Fe2CoPt5 (space group P4/mmm) was studied in EAM (force field), where its bulk modulus equals 250 GPa.
Within r2SCAN+rVV10, Pt2Si (diplatinum silicide) (space group No. 189) (uniaxial [0001] strain of +1.2%) is found to have a volume of 14.5 Å³ per atom. Experiment gives unstrained Pt2Si (I4/mmm) a volume of 15.49 Å³/atom (diffraction).
Within PBE, GaIn2BiO6 (space group No. 146) is found to have an elastic constant C13 of 101.0 GPa, an elastic constant C33 of 186.1 GPa, an elastic constant C44 of 49.73 GPa, a Poisson's ratio (Hill average) of 0.341, a longitudinal speed of sound in a polycrystal of 5.343 km/s and a transverse speed of sound in a polycrystal of 2.624 km/s.
AlTa3C2 MAX phase ((0001) biaxial strain, ε = -1%) was studied in PBE, where its volume equals 13.2 Å³ per atom. Experiment gives unstrained AlTa3C2 (P63/mmc) a volume of 13.18 Å³/atom (293 K, diffraction).
A 2D slab of VS2 (vanadium disulfide) was studied in PBE, where its net moment equals 0.32 μB per atom.
Within LDA, K3PCl6 (space group No. 225) (remark: doubtful: it includes the strain energy of another functional's geometry) is found to have an energy of formation of -1.65 eV per atom.
MgCaCl4 (space group No. 12) (uniaxial [010] strain of +1%) was studied in PBE+D3(BJ), where its volume equals 25.0 Å³ per atom.
Within r²SCAN, ordered Ga0.5Al1.5O3 (space group No. 146) ((0001) biaxial strain, ε = -1.2%) is found to have a computed band gap of 5.53 eV. When Ga0.5Al1.5O3 (alloy, R-3c) is measured, the band gap is 7.88 eV (film, XPS energy-loss onset).
ScCsPBr (space group No. 160) was studied in PBE, where its static permittivity equals 15.1.
Within PBE, IrCoGeSi (space group P21) is found to have a volume of 13.1 Å³ per atom.
Within PBE, AlScYN3 (space group No. 156) is found to have a volume of 11.6 Å³ per atom.
Within MACE-MPA-0+D3(BJ) (machine-learned potential), AlCdInO4 (space group R3m) is found to have an energy of formation of -2.09 eV per atom.
Within PBEsol, HfSiO4 (hafnium silicate) (space group No. 216) (remark: without LO-TO splitting) is found to have a top optical phonon of 1071 cm⁻¹. In experiments on HfSiO4 (I41/amd), the highest zone-centre phonon is 1022 cm⁻¹ (powder, Raman spectroscopy).
AlBNSb (space group No. 8) was studied in rev-vdW-DF2, where its energy of formation equals -0.18 eV per atom.
Within EAM (force field), Ag (silver) (space group No. 225) is found to have a longitudinal speed of sound in a polycrystal of 3.820 km/s, a transverse speed of sound in a polycrystal of 1.871 km/s and an elastic Debye temperature of 242.8 K. Experimentally, it has a longitudinal speed of sound of 3640 m/s (fcc, 293 K), a transverse speed of sound of 1690 m/s (fcc) and a Debye temperature of 215 K (representative value).
Hg3S2Te (space group No. 5) (13% unlike-species pairs, P1 ordering) was studied in MACE-MPA-0+D3(BJ) (machine-learned potential), where its bulk modulus equals 24 GPa.